{"formula": "orthorhombic Sn6SSe3Te2", "sg": "Pmm2, #25", "xc": "DFT-LDA", "calculated band gap [eV]": 0.00}
{"formula": "tetragonal GaAlN2", "sg": "P4/mmm, #123", "case": "pressure: 6 GPa", "xc": "HSE06 hybrid DFT", "softest optical mode frequency at q = 0 (negative if unstable) [cm^-1]": 242.8}
{"formula": "ScPdAg", "sg": "I4mm", "xc": "r2SCAN meta-GGA", "bulk resistivity × MFP, basal plane [10⁻¹⁶ Ω m²]": 13.24, "product of resistivity and electron mean free path along the c direction [10⁻¹⁶ Ω m²]": 10.41}
{"formula": "orthorhombic SiCl3Br", "sg": "Pmn21, #31", "xc": "HSE06+D3(BJ)", "calculated band gap [eV]": 6.24}
{"formula": "orthorhombic Zr2Zn3Ge", "sg": "Pmm2, #25", "xc": "r2SCAN meta-GGA", "remark": "without LO-TO splitting", "top zone-centre optical mode [cm^-1]": 274}
{"formula": "orthorhombic BiMoN3", "sg": "Pmc21, #26", "xc": "r2SCAN meta-GGA", "calculated Eg^dir [eV]": 1.166}
{"formula": "cubic IrPtGe", "sg": "F-43m, #216", "xc": "RPA@r2SCAN", "heat of formation [eV atom⁻¹]": -0.25}
{"formula": "alpha-O", "case": "pressure: 6 GPa", "xc": "HSE06+D3", "softest optical mode frequency at q = 0 (negative if unstable) [cm^-1]": 51.87}
{"formula": "orthorhombic MnCoRhSn", "sg": "Pmmm, #47", "xc": "r2SCAN meta-GGA", "remark": "doubtful: it relaxed to a cell whose proportions differ from the given one's by over 8%", "near-Fermi-level density of states (DOS, window half-width ≈ 0.2 eV) [states/eV per atom]": 0.425, "⟨vF⟩ [10⁵ m/s]": 3.804, "spin polarization near the Fermi level [%]": 21.72, "modulus of rigidity (Hill average) [GPa]": 69.94, "Young's modulus E in the Hill approximation [GPa]": 182.4, "maximum local spin moment [μB]": 3.887}
{"formula": "hexagonal Zr5NbC2N4", "sg": "P-6m2, #187", "xc": "r2SCAN meta-GGA", "bulk resistivity at room temperature [uOhm cm]": 30.9}
{"formula": "In4NP2As", "sg": "Cm", "xc": "r2SCAN meta-GGA", "average distance from the In site to its first coordination shell [Å]": 2.438}
{"formula": "tetragonal La2RhNiB2N2", "sg": "P-4m2, #115", "xc": "GGA-PBEsol", "heat of formation [eV atom⁻¹]": -1.12}
{"formula": "CaZnP", "sg": "C2/m", "case": "+2% uniaxial strain along [010]", "xc": "r2SCAN+rVV10", "cell volume per atom [Å^3/atom]": 21.0}
{"formula": "rhombohedral B5P3Sb2", "sg": "R3m, #160", "case": "biaxially strained by +2% in the (0001) plane", "xc": "HSE06 hybrid DFT", "cell volume per atom [Å^3/atom]": 14.5}
{"formula": "CaScZn4", "sg": "Pmmm", "xc": "PET-OMat-S (machine-learned potential)", "cell volume per atom [Å^3/atom]": 19.2}
{"formula": "orthorhombic NiZnAl", "sg": "Pmmm, #47", "xc": "HSE06 hybrid DFT", "heat of formation [eV atom⁻¹]": -0.35}
{"formula": "La3RuZn2", "sg": "P4/mmm", "case": "-1.6% biaxial strain in the (001) plane", "xc": "GGA-PBEsol", "remark": "without LO-TO splitting", "top zone-centre optical mode [cm^-1]": 135}
{"formula": "Ga4NPAs2", "sg": "P-4m2", "xc": "GGA-PBEsol", "remark": "without LO-TO splitting", "top zone-centre optical mode [cm^-1]": 438}
{"formula": "hexagonal ErAl2", "sg": "P6/mmm, #191", "xc": "GGA-PBEsol", "magnetic moment per atom [μB per atom]": 0.82, "observed": "ErAl2 (Fd-3m): saturation moment per atom = 2.567 μB (single crystal, 2 K, SQUID magnetometry at 7 T along the easy axis [111])"}
{"formula": "rhombohedral GeSn9", "sg": "R3m, #160", "case": "biaxially strained by +1.5% in the (0001) plane", "xc": "mBEEF", "near-Fermi-level density of states (DOS, window half-width ≈ 0.2 eV) [states/eV per atom]": 0.065}
{"formula": "trigonal CaAl2C2", "sg": "P-3m1, #164", "xc": "AFQMC", "energy of cohesion [eV atom⁻¹]": 5.152}
{"formula": "rhombohedral Ga2Se2Te", "sg": "R3m, #160", "case": "constrained to the Sb2Se2Te lattice", "xc": "HSE06 hybrid DFT", "calculated band gap [eV]": 0.00}
{"formula": "cubic Au3AsSe4", "sg": "P-43m, #215", "xc": "PET-MAD-S 1.6 (machine-learned potential)", "softest optical mode frequency at q = 0 (negative if unstable) [cm^-1]": -41.77}
{"formula": "tetragonal TlInCd2F4Cl2", "sg": "I4mm, #107", "case": "pressure: 1 GPa", "xc": "r2SCAN meta-GGA", "calculated Eg^dir [eV]": 2.735}
{"formula": "cubic Sc4NO3", "sg": "Pm-3m, #221", "xc": "GGA-PBEsol", "softest optical mode frequency at q = 0 (negative if unstable) [cm^-1]": 223.8, "electron-phonon coupling parameter": 0.510, "mean free path le of conduction electrons at 300 K [nm]": 6.264}
{"formula": "RuNiCu2Al4", "sg": "Pmmm", "xc": "SevenNet-l3i5 (machine-learned potential)", "bulk modulus [GPa]": 133}
{"formula": "KGaTe2", "sg": "I4/mcm", "xc": "MS-PBEl", "electron effective mass m* [m_e]": 0.30}
{"formula": "tetragonal HgGa2Se4", "sg": "P-42m, #111", "xc": "HSE06 hybrid DFT", "calculated band gap [eV]": 1.55, "observed": "HgGa2Se4 (I-4): band gap = 1.95 eV (single crystal, photoelectric measurements)"}
{"formula": "cubic TiRuAl2", "sg": "F-43m, #216", "xc": "r2SCAN meta-GGA", "remark": "without LO-TO splitting", "top zone-centre optical mode [cm^-1]": 386}
{"formula": "2H-YCuO2", "sg": "P63/mmc, #194", "case": "biaxially strained by -1% in the (0001) plane", "xc": "GW (G0W0 from r2SCAN)", "calculated Eg^dir [eV]": 3.740}
{"formula": "orthorhombic Ta2PtPd", "sg": "Cmmm, #65", "xc": "r2SCAN+rVV10", "heat of formation [eV atom⁻¹]": -0.50}
{"formula": "SrPd2Ga3", "sg": "P6/mmm", "xc": "GGA-PBEsol", "product of resistivity and electron mean free path along the c direction [10⁻¹⁶ Ω m²]": 12.20, "VRH Poisson's ratio": 0.310, "longitudinal sound velocity vl (polycrystalline) [km/s]": 4.420, "polycrystalline transverse sound velocity [km/s]": 2.319, "elastic Debye temperature θD [K]": 293.3}